Calculated properties

compound  space group  case  expt.  method  remark  result
ordered GaAs₀.₈Sb₀.₂  R3m  ε_[0001] = +2.4%, uniaxial  -  PET-OMat-S (machine-learned potential)  -  atomic volume 25.4 Å^3/atom
LiNO₃ (lithium nitrate)  R3̄c  -  -  r²SCAN  -  atomic volume 9.4 Å^3/atom
ordered Sn₀.₁₂₅Ge₀.₆₂₅Si₀.₂₅  R3m  at 4.5 GPa  -  GFN1-xTB (tight binding)  -  atomic volume 23.3 Å^3/atom
orthorhombic germanium(II) sulfide  -  ε_[001] = +2%, uniaxial  unstrained GeS (Pnma): volume = 20.54 Å³/atom (diffraction)  LDA  -  atomic volume 19.0 Å^3/atom
LaYAl₂O₆  R32  ε_[112̄0] = +3.6%, uniaxial  -  PET-MAD-S 1.6+D3(BJ) (machine-learned potential)  -  atomic volume 10.6 Å^3/atom
VReS₄  -  two-dimensional crystal  -  WC  -  CBM depth below vacuum 4.52 eV
SiSBr₂  C2/m  -  -  PBE  doubtful: it includes the strain energy of another functional's geometry  formation energy -0.11 eV atom⁻¹
CaZrAg₂Pb₂  P6̄2m  at 4 GPa  -  PBE0  -  calculated electronic band gap 0.84 eV
In₄P₂NSb  Cm  -  -  r²SCAN  -  atomic volume 24.7 Å^3/atom
NbSiC2  P63mc  -  -  PBE  -  length of lattice vector a 3.209 Å; length of lattice vector c 11.13 Å; density 4.850 g/cm^3; mean distance to the closest neighbouring atom 1.969 Å
In₂GaSe₂S  -  two-dimensional crystal, uniaxial Δa/a0 = +1.5%, with a the shortest lattice vector  -  PW91  -  calculated smallest valence-to-conduction band gap at the same k-point 1.567 eV
w-aluminium nitride  -  ε_[112̄0] = -0.75%, uniaxial  -  PBEsol  -  E_strained − E_unstrained 0.635 meV atom⁻¹; tension-positive uniaxial stress -2.332 GPa
PbGeO2  P4/nmm  on the lattice of SnGeO2  -  rev-vdW-DF2  -  mean distance to the closest neighbouring atom 2.188 Å; Pb-site bond length averaged over the 4 nearest neighbours 2.268 Å
Cu₂WS₄ (copper tungsten sulfide)  -  two-dimensional crystal  -  PET-OMat-S (machine-learned potential)  -  lowest optical-branch frequency at the BZ center (negative for an imaginary mode) 89.71 cm-1
GeBiSbTe₄  -  two-dimensional crystal, uniaxial Δa/a0 = +3%, with a the shortest lattice vector  -  WC  doubtful  IP 5.18 eV
TiVO4  Pc  -  -  PET-OMat-S (machine-learned potential)  -  lowest optical-branch frequency at the BZ center (negative for an imaginary mode) 63.94 cm-1